orthorhombic ordered Hf0.25Ti0.75Si2 (space group C222, no. 21)
functional: GGA-PBEsol
V/N: 14.4 Å³/atom

MgZnO2 (space group C2/m), +3% biaxial strain in the (001) plane
functional: GGA-PBEsol
theoretical band gap Eg: 1.88 eV
expt.: Mg0.5Zn0.5O (alloy): band gap = 4.5 eV (film)

rocksalt AgCl
functional: revPBE+D3(BJ)
remark: without LO-TO splitting
ω_max(Γ): 136 1/cm
expt.: highest zone-centre phonon = 119 cm⁻¹ (25 K, far-infrared reflection)

tetragonal HfMoSe5 (space group I4mm, no. 107)
functional: GGA-PBE
E_f: -0.25 eV atom⁻¹

orthorhombic CeNiSi2 (space group Cmcm, no. 63), (001) in-plane biaxial strain of -2%
functional: MACE-MPA-0 (machine-learned potential)
strain-induced change in total energy: 9.381 meV per atom
mean biaxial stress (tension positive): -4.542 GPa

LaYP2 (space group P4/mmm)
functional: PET-MAD-S 1.6 (machine-learned potential)
softest optical mode frequency at q = 0 (negative if unstable): 100.9 1/cm

monoclinic SnGeSi4 (space group Cm, no. 8)
functional: GGA-PBE
remark: doubtful: it includes the strain energy of another functional's geometry
E_f: 0.17 eV atom⁻¹

orthorhombic BaPbZr2O6 (space group Pmm2, no. 25), (001) in-plane biaxial strain of -1.5%
functional: LDA
lattice constant a: 4.067 Å
b lattice parameter: 8.127 Å
c lattice constant: 4.221 Å
calculated density: 7.414 g/cm^3
avg. NN distance rNN: 2.144 Å
shortest center-to-vertex distance in the O coordination polyhedron: 1.992 Å

SnPtS2Se2, freestanding sheet
functional: GGA-PBE
mh* (harmonic average over directions): 0.421 m0

monoclinic ordered AlP0.25As0.5Sb0.25 (space group Pm, no. 6)
functional: GGA-PBE
mh* (harmonic average over directions): 0.236 m0
Hill shear modulus: 37.72 GPa
Hill-averaged Young's modulus: 94.70 GPa
Voigt-Reuss-Hill Poisson ratio ν_VRH: 0.255
estimated Vickers hardness (empirical correlation): 5.696 GPa

rhombohedral La2GeI2 (space group R-3m, no. 166)
functional: rev-vdW-DF2
Hill shear modulus: 13.07 GPa
Hill-averaged Young's modulus: 33.11 GPa
elastic tensor component C11: 57.89 GPa
elastic tensor component C12: 16.25 GPa
elastic tensor component C13: 11.81 GPa

rock-salt ZrN (space group Fm-3m)
functional: GGA-PBE
remark: without LO-TO splitting
ω_max(Γ): 480 1/cm

monoclinic NbMo3S6Se2 (space group Pm, no. 6)
functional: GFN1-xTB (tight binding)
DOS near EF (about ±0.4 eV): 0.323 states/eV per atom

monoclinic ordered CdS0.5Te0.5 (space group Cm, no. 8)
functional: HSE06
theoretical band gap Eg: 1.02 eV

hexagonal YTe (space group P6_3/mmc, no. 194)
functional: GGA-PBE
DOS near EF (about ±0.2 eV): 0.723 states/eV per atom
average Fermi velocity: 3.985 10⁵ m/s
energy per atom referenced to the P-6m2 structure: -32.76 meV per atom

cubic Y2O3 (space group Ia-3), -1.2% biaxial strain in the (001) plane
functional: GGA-PBEsol
electron effective mass m*: 0.52 m0

monoclinic Sn2HfGeN4 (space group Cm, no. 8)
functional: LDA+SOC
theoretical band gap Eg: 1.08 eV

orthorhombic ZrGeTe4 (space group Cmc2_1, no. 36)
functional: LDA
E_f: -0.53 eV atom⁻¹

tetragonal ordered Hf0.5Zr0.5SiO4 (space group I-4, no. 82), -2% uniaxial strain parallel to [001]
functional: GGA-PBE
remark: doubtful
mh* (harmonic average over directions): 1.430 m0

Cd2HgSeTe2 (space group P3m1)
functional: Stillinger-Weber (force field)
Hill shear modulus: 20.31 GPa
Hill-averaged Young's modulus: 53.08 GPa
elastic tensor component C11: 75.09 GPa
elastic tensor component C12: 32.01 GPa
elastic tensor component C13: 29.86 GPa
elastic tensor component C33: 78.25 GPa

CuAu-ordered GaAlAs2 (space group P-4m2), +1% uniaxial strain along [001]
functional: LDA
strain-induced change in total energy: 0.523 meV per atom
σ_uniaxial (tensile > 0): 0.796 GPa

CuPt-ordered InAs0.5Sb0.5 (space group R3m, no. 160)
functional: GGA-PBE
energy per atom referenced to the P4mm structure: -160.2 meV per atom

monoclinic B4As3Sb (space group Cm, no. 8), (001) in-plane biaxial strain of -2%
functional: GFN1-xTB (tight binding)
strain-induced change in total energy: 11.83 meV per atom
mean biaxial stress (tension positive): -7.080 GPa

GaIn2AsSb2 (space group Imm2)
functional: PET-OMat-S (machine-learned potential)
bulk modulus: 42 GPa